Calculated properties

* orthorhombic Cu2GeTe3 in Imm2, No. 44: SevenNet-0 (machine-learned potential) volume 27.5 Å³ per atom
* orthorhombic Co4HfZrSi3Ge in Amm2, No. 38: MACE-MPA-0 (machine-learned potential) volume 13.8 Å³ per atom
* trigonal Nb2WMoS8 (niobium tungsten molybdenum sulfide) in P3m1, No. 156: PBE+D3(BJ) formation energy -1.07 eV per atom
* CdCl2 in P-4m2, sheet, 2 layers: r2SCAN+D3(BJ) hole mass (harmonic mean over directions) 1.424 m_e
* alpha-SnO in P4/nmm, No. 129, two-dimensional crystal, 1 layer: PBE+D3(BJ) electron affinity 2.39 eV; vs lab value: SnO (P4/nmm): electron affinity = 3.8 eV (printed film about 4 nm thick, UPS)
* monoclinic intermetallic Fe9CoPt2 in P2/m, No. 10, neutral platinum vacancy defect, 24-atom cell: r2SCAN meta-GGA density of states within about 0.4 eV of the Fermi level 0.504 states/eV per atom, spin polarisation near the Fermi level -47.87 %, net spin moment of the cell 56.55 μB, largest spin moment on one atom 3.129 μB
* GaP (gallium phosphide), (110) slab, 9.7 Å film: HSE06@PBE computed band gap 1.68 eV; vs lab value: bulk GaP (F-43m): band gap = 2.26 eV (300 K)
* InN (indium nitride), (110) surface slab, about 11 Å thick: LAK electron affinity 4.79 eV
* Fe2CoNi in Pmma: MEAM (force field) (remark: doubtful: it relaxed to a cell whose proportions differ from the given one's by over 8%) bulk modulus 211 GPa
* trigonal Al2AsBi in P3m1, No. 156, (11-20) slab, 6.4 Å film: B3LYP ionization energy 5.16 eV
* trigonal TiSnSe4 (titanium tin selenide) in P3m1, No. 156, substitutional gallium on the tin site, 1 in 4: SevenNet-0 (machine-learned potential) (remark: doubtful: it includes the strain energy of another functional's geometry) substitution energy -0.06 eV
* SrCu2Sb2 in P4/nmm: r2SCAN meta-GGA lattice constant a 4.564 Å, lattice constant c 10.79 Å, density 6.772 g/cm³, mean distance to the nearest neighbour 2.787 Å, shortest distance between two atoms 2.568 Å; vs lab value: a = 4.516, c = 10.901 Å (CaBe2Ge2-type tetragonal, 300 K, powder XRD)
* trigonal MgCdTe2 (magnesium cadmium telluride) in P3m1, No. 156, neutral magnesium vacancy defect, 36-atom cell: DFT (PBEsol) computed widest gap near the Fermi level 1.227 eV, computed gap between filled and empty levels 0.000 eV
* trigonal TaSi2 (tantalum silicide) in P3112, No. 151: DFT (PBEsol) density of states within about 0.4 eV of the Fermi level 0.307 states/eV per atom
* cubic intermetallic Ru2FePb in Fm-3m, No. 225, (110) slab, 6.6 Å film: r2SCAN meta-GGA (remark: doubtful) work function 4.34 eV
* Ga4As3Bi in Pmm2: DFT (PBEsol) lattice constant a 4.111 Å, lattice constant b 8.244 Å, lattice constant c 5.829 Å
* orthorhombic Al2NP in C222, No. 21, substitutional selenium on the phosphorus site, under +0.8% of biaxial strain in the (110) plane (on the ordered crystal's own axes), 1 in 8: PBE+D3(BJ) (remark: doubtful: it includes the strain energy of another functional's geometry) substitution energy -0.49 eV
* tetragonal RbNiFeAs2 (rubidium nickel iron arsenide) in I-4m2, No. 119, (100) slab, 3.8 Å film: DFT (PBE) (remark: doubtful) mean distance to the nearest neighbour 2.537 Å, distance between the film's outermost nuclei 3.063 Å, shortest distance between two atoms 2.240 Å
* triclinic BiSb5Te9 in P1, No. 1: PBE+D3(BJ) computed gap between filled and empty levels 0.021 eV
* orthorhombic SnSiO4 in Cmmm, No. 65: DFT (PBEsol) volume 9.9 Å³ per atom
* orthorhombic Pt3Ge2 (platinum germanide) in Cmcm, No. 63, substitutional bismuth on the germanium site (7-fold site), 25% Bi: r2SCAN meta-GGA density of states within about 0.4 eV of the Fermi level 0.350 states/eV per atom
* K2AlF5 in P4/mmm: HSE06@PBE computed band gap 8.74 eV
* IrCu in R-3m, (11-20) surface, 5.3 Å film: r2SCAN meta-GGA mean distance to the nearest neighbour 2.497 Å, distance between the film's outermost nuclei 3.996 Å, shortest distance between two atoms 2.479 Å
* GaAl4P4As in R3m, (11-20) surface, 7.8 Å film: r2SCAN meta-GGA surface energy 0.95 J/m²
* rhombohedral intermetallic La2AlRu3 in R-3m, No. 166: DFT (PBE) density 8.736 g/cm³, mean distance to the nearest neighbour 2.763 Å, lattice constant a 5.683 Å, lattice constant c 12.40 Å, mean distance from Ru to its 6 nearest neighbours 2.774 Å, mean distance from Al to its 6 nearest neighbours 2.638 Å
* chalcopyrite MgGeP2: SevenNet-0 (machine-learned potential) volume 22.6 Å³ per atom
* monoclinic ScInAl2N4 (scandium indium aluminum nitride) in Pm, No. 6: MACE-MPA-0+D3(BJ) (machine-learned potential) bulk modulus 155 GPa
* GaAl5As4Sb2 in P1, Si substituting for Al (site 3 of 5), 1 in 10: DFT (PBE) (remark: doubtful) net spin moment of the cell 0.049 μB, largest spin moment on one atom 0.012 μB
* orthorhombic AlIn3P2As2 in Fmm2, No. 42: PET-OMAD-S+D3(BJ) (machine-learned potential) volume 24.6 Å³ per atom
* monoclinic PbTaSi2C2Ge2 in P2, No. 3: DFT (PBE) (remark: doubtful: the average over energy may be far from the value at the Fermi level itself, and can even change the other way) density of states within about 0.4 eV of the Fermi level 0.333 states/eV per atom
* hexagonal Ge in P63/mmc, No. 194, (10-11) slab, 9.3 Å film: vdW-DF2 computed band gap 0.00 eV
* monoclinic WCrSi4 (tungsten chromium silicide) in C2/m, No. 12, (010) slab, 9.4 Å film: r2SCAN meta-GGA (remark: doubtful) surface energy 2.88 J/m²